DFT results

Compound	Symmetry	Case	Method	Remark	Calculated smallest direct gap [eV]	experimental value
LaAlS3	I-4m2	on the lattice of LaAlSe3	DFT (PBE)	-	0.517	-
rhombohedral ScBiAl2O6	R3	-	GW (G₀W₀@PBEsol)	doubtful: the step to a band edge, which was taken from another method's bands, may not hold here	4.490	-
YScAl2N4	Pmm2	-1.5% biaxial strain in the (100) plane	PBE0	-	2.825	-
hexagonal MgZnSe2	P63mc	under biaxial strain of +1.2% in the (0001) plane	HSE06@PBE	-	2.350	-
tetragonal HfZr3Se8	I-42m	-	DFT (PBE)	-	0.646	-
trigonal GaAlN2	P3m1	-	r2SCAN+SOC	-	3.391	-
monoclinic Hf2Sn2S7Se	Cm	[001] axis strained uniaxially by +3%	r2SCAN meta-GGA	-	0.375	-
tetragonal YHf2TaO8	I-4	-	DFT (PBE)	-	4.043	-
ScNbO4	P-4m2	-	DFT (PBE)	-	2.137	ScNbO4 (P2/c): optical gap = 4.8 eV (from a fit with excitons, not a Tauc plot, at room temperature, by diffuse reflectance, on a powder)
trigonal AgSbSeTe	P3m1	under biaxial strain of +2% in the (0001) plane	PW91	doubtful: the gap is so narrow that the bands may be crossed or inverted	0.326	-
trigonal Mg3Hg5S7Se	P3m1	-	optB88-vdW	doubtful: the gap is so narrow that the bands may be crossed or inverted	0.064	-
Al3InP4	P-43m	+1% biaxial strain in the (001) plane	B3LYP	-	3.033	-
Ba2ZrTiO6	Pmm2	-	HSE06 hybrid DFT	-	4.227	-
zinc-blende GaSb	F-43m	-	HSE06 hybrid DFT	-	0.273	band gap = 0.81 eV (zincblende, 4 K)
hexagonal WO3	P6/mmm	at 8 GPa	HSE06@PBE	-	3.047	WO3 (P21/c) at ambient pressure: smallest direct gap = 3.5 eV (direct optical gap, photoelectrochemical)
14H-SiC	-	[1-100] axis strained uniaxially by +0.8%	DFT (PBEsol)	-	2.771	unstrained SiC (cubic, F-43m): smallest direct gap = 6.0 eV (300 K)
Al2AsSb	R3m	+1% biaxial strain in the (0001) plane, other dimensions held	DFT (PBEsol)	-	0.347	-
orthorhombic In2ClI	Amm2	+3.6% biaxial strain in (001), no Poisson relaxation	DFT-LDA	-	1.034	-
tetragonal CaBaTi2O6	P4/mmm	lattice parameters set to CaPbTi2O6 values	PBEsol+U	-	2.392	-
tetragonal Ca2ZnH6	I4/mmm	-	AM05	-	1.963	-
cubic NaPbI3	Pm-3m	-	r2SCAN meta-GGA	-	1.686	-
tetragonal Zn2CdPbO4	P4mm	-	HSE06 hybrid DFT	doubtful: the step to a band edge, which was taken from another method's bands, may not hold here	1.942	-
monoclinic FeAs4	C2/c	-	PBE0	doubtful: the step to a band edge, which was taken from another method's bands, may not hold here	2.462	-
tetragonal HfZrS4	I41/a	-	HSE06@PBE	-	2.193	-
tetragonal Ga2NP	P-4m2	[100] axis strained by -3.6%, remaining dimensions unchanged	SCAN	doubtful: the gap is so narrow that the bands may be crossed or inverted	0.352	-
rhombohedral HgZnSeTe	R3m	under biaxial strain of +2.4% in the (0001) plane	r2SCAN+D3(BJ)	doubtful: the gap is so narrow that the bands may be crossed or inverted	0.078	-
orthorhombic Ga2AlN3	Imm2	-	PW91	-	2.588	Ga2AlN3 (alloy, P63mc): band gap = 4.09 eV (film, photoluminescence peak)
trigonal Cd6S3Se2Te	P31m	[1-100] axis strained uniaxially by +3%	PBE0@PBE	-	1.939	-
orthorhombic YAgSTe	Pmm2	-	GW (G₀W₀@PBE)	-	1.315	-
tetragonal PbCaTi2O6	P4/mmm	-	HSE06 hybrid DFT	-	3.395	-
cubic GaN	-	[111] axis strained uniaxially by +1.5%	PBE0@PBE	-	3.531	unstrained GaN (sphalerite, F-43m): band gap = 3.27 eV
monoclinic MgZnSi2N4	P21	-	HSE06@PBE	-	5.522	-